Computed values

When hexagonal ordered Sn$_{0.5}$Ge$_{0.5}$ (space group No. 194) (at a pressure of 4.5 GPa) is calculated with PET-OMat-S (machine-learned potential), the volume is 23.2 Å³ per atom.
We ran WC on CuInSe2 (space group P-4m2) and found that its volume is 24.2 Å³ per atom. As measured, CuInSe2 (I-42d) has a volume of 24.26 Å³/atom (diffraction).
We ran rev-vdW-DF2 on tetragonal ZnSnO$_{2}$ (zinc tin oxide) (space group No. 99) (at a pressure of 6 GPa) and found that its volume is 14.5 Å³ per atom.
When 2H-WSe$_{2}$ (-2% equibiaxial strain in (0001)) is calculated with optB88-vdW, the volume is 20.7 Å³ per atom. As measured, unstrained WSe2 (P63/mmc) has a volume of 20.26 Å³/atom (diffraction).
When tetragonal Sr$_{2}$BiNbO$_{6}$ (strontium bismuth niobium oxide) (space group No. 123) is calculated with GGA-PBE, the volume is 15.6 Å³ per atom.
We ran revTPSS on skutterudite IrSb$_{3}$ and found that its volume is 24.9 Å³ per atom. In experiments on IrSb3 (Im-3), the volume is 24.73 Å³/atom (diffraction).
When tetragonal CuTlSn$_{2}$As$_{4}$ (copper thallium tin arsenide) (space group No. 82) (at a pressure of 3 GPa) is calculated with PET-MAD-S 1.6+D3(BJ) (machine-learned potential), the volume is 25.2 Å³ per atom.
We ran GGA-PBEsol on rhombohedral NbMoCSi (space group No. 160) and found that its volume is 13.3 Å³ per atom.
We ran rigid-ion Morse (force field) on tetragonal Ba$_{2}$ZrSnO$_{6}$ (barium zirconium tin oxide) (space group No. 123) (+1% equibiaxial strain in (001)) and found that its volume is 14.6 Å³ per atom.
When orthorhombic Hg$_{3}$SeTe$_{2}$ (space group No. 44) is calculated with GGA-PBEsol, the volume is 32.6 Å³ per atom.
When tetragonal BaYCu$_{2}$O$_{5}$ (barium yttrium copper oxide) (space group No. 123) (-1.5% equibiaxial strain in (001)) is calculated with r²SCAN, the volume is 12.2 Å³ per atom.
We ran SevenNet-0 (machine-learned potential) on trigonal LaYO$_{3}$ (lanthanum yttrium oxide) (space group No. 156) and found that its volume is 15.3 Å³ per atom.
We ran GGA-PBEsol on In3P2As (space group I-4m2) (-1.6% biaxial strain in the (100) plane) and found that its volume is 25.8 Å³ per atom.
We ran GGA-PBE on Ti$_{2}$CSn MAX phase and found that its volume is 15.0 Å³ per atom.
We ran r2SCAN+rVV10 on orthorhombic W$_{6}$Mo intermetallic (space group No. 69) (ε_[010] = +1.5%, uniaxial) and found that its volume is 15.8 Å³ per atom.
We ran rev-vdW-DF2 on trigonal ScGe$_{2}$SbTe$_{5}$ (space group No. 156) (-1% equibiaxial strain in (0001)) and found that its volume is 28.8 Å³ per atom.
When orthorhombic LaSrBi intermetallic (space group No. 44) is calculated with PET-MAD-S 1.6 (machine-learned potential), the volume is 35.9 Å³ per atom.
We ran r²SCAN on monoclinic SnSi$_{5}$C$_{6}$ (space group No. 5) (at a pressure of 10 GPa) and found that its volume is 10.7 Å³ per atom.
When trigonal RuNiCo intermetallic (space group No. 156) is calculated with MACE-MPA-0 (machine-learned potential), the volume is 12.2 Å³ per atom.
When cubic Na$_{2}$AuScF$_{6}$ (sodium gold scandium fluoride) (space group No. 225) is calculated with GGA-PBEsol, the volume is 16.8 Å³ per atom.
We ran WC on beta-Ca and found that its volume is 40.4 Å³ per atom. Experimentally, Ca (Fm-3m) has a volume of 43.63 Å³/atom (299 K, diffraction).
When TiMoN2 (space group P-3m1) (+2% uniaxial strain along [1-100]) is calculated with MACE-MPA-0 (machine-learned potential), the volume is 10.0 Å³ per atom.
When trigonal Si$_{2}$CGe (space group No. 156) (-1% equibiaxial strain in (0001)) is calculated with PET-OMat-S (machine-learned potential), the volume is 15.2 Å³ per atom.
When tetragonal ordered In$_{0.75}$Ga$_{0.25}$Se (space group No. 97) (-1.2% equibiaxial strain in (110)) is calculated with GGA-PBE, the volume is 27.7 Å³ per atom.
When rhombohedral ordered Si$_{0.5}$Sn$_{0.5}$ (space group No. 160) is calculated with GGA-PBEsol, the volume is 26.8 Å³ per atom.
When Zn2SeTe (space group P3m1) is calculated with PBEsol+D3, the volume is 24.3 Å³ per atom.
When hexagonal MoP (molybdenum phosphide) (space group No. 194) is calculated with optB88-vdW (remark: doubtful: it relaxed to a cell whose proportions differ from the given one's by over 8%), the volume is 15.1 Å³ per atom. Measurements on MoP (P-6m2) find a volume of 14.35 Å³/atom (diffraction).
We ran GGA-PBEsol on rhombohedral ordered Cd$_{0.5}$Zn$_{0.5}$Se (space group No. 166) and found that its volume is 20.2 Å³ per atom.
We ran rev-vdW-DF2 on hexagonal AlAs (aluminum arsenide) (space group No. 194) and found that its volume is 27.2 Å³ per atom. Measurements on AlAs (F-43m) find a volume of 22.67 Å³/atom (diffraction).
We ran GFN1-xTB (tight binding) on orthorhombic ordered GaP$_{0.25}$As$_{0.5}$Sb$_{0.25}$ (space group No. 38) and found that its volume is 24.8 Å³ per atom.
We ran BLYP on Sr2BN2Br (space group R-3m) and found that its volume is 23.0 Å³ per atom.
When PbCaVO4 (space group I4mm) is calculated with DFT-LDA, the volume is 12.1 Å³ per atom.